## Sc3CrO6 (scandium chromium oxide) in R-3
BLYP results
theoretical minimum direct energy gap: 2.13 eV

## BaZnF4 (barium zinc fluoride) in Cmc2_1
HSE06, Reuss's bound, as under hydrostatic pressure results
K0: 57 GPa

## NaBa4Sb3O12 in Im-3m
revPBE+D3 results
static dielectric constant ε0: 27
experiment: static permittivity 14.8 (cubic, at 1 MHz)

## CaCl2-type CaBr2
HSE06 results
atomic volume: 33 Å3/atom
experiment: volume 32.74 Å³/atom (diffraction)

## A15 V3Ge in Pm-3n
optB86b-vdW results
V spin moment: 0.00 μ_B

## Ca4GdO(BO3)3 in Cm
RPBE results
C33: 141 GPa
C44: 29.8 GPa
C66: 46.2 GPa

## NdGaO3 (neodymium gallium oxide) in Pnma
r²SCAN results
highest Γ-point phonon frequency including LO-TO splitting: 700 1/cm

## rock-salt CrN in Fm-3m
PET-OMat (a learned potential that was trained on PBE), at its own relaxed structure and not DFT's results
formation energy from the elements: -0.4 eV/atom
experiment: formation enthalpy -117.2 kJ/mol (298 K)

## Li2PbGeS4 in I-42m
r2SCAN0 results
lattice parameter along the a axis: 6.504 Å
unit-cell edge length c: 7.820 Å
experiment: a = 6.522, c = 7.76 Å (tetragonal, 173 K)

## vysotskite (PdS) in P4_2/m
r2SCAN0 results
atomic volume: 17 Å3/atom
experiment: volume 17.07 Å³/atom (diffraction)

## normal spinel MgAl2O4
LDA results
static dielectric constant ε0: 8
experiment: static permittivity 7.9 (polycrystal, 96.6% dense, 295 K, Hakki-Coleman microwave resonator)

## BeAl2O4 (beryllium aluminum oxide) in Pnma, on the r2SCAN structure
HSE06 with spin-orbit coupling results
theoretical minimum direct energy gap: 8.33 eV
experiment: band gap 9.0 eV (chrysoberyl, single crystal)

## LaRu4Sb12 in Im-3
vdW-DF-cx results
C33: 208 GPa
C44: 40.2 GPa
C66: 40.2 GPa

## beta-AgI
r2SCAN+D4 results
formation energy from the elements: -0.3 eV/atom
experiment: formation enthalpy -62 kJ/mol (hexagonal, 298 K)

## Heusler Co2TiGa
r2SCAN+rVV10 results
binding energy per atom relative to free atoms: 5.00 eV/atom

## KPb2Cl5 in P21/c
revTPSS results
remark: it relaxed far from the starting structure
K0: 23 GPa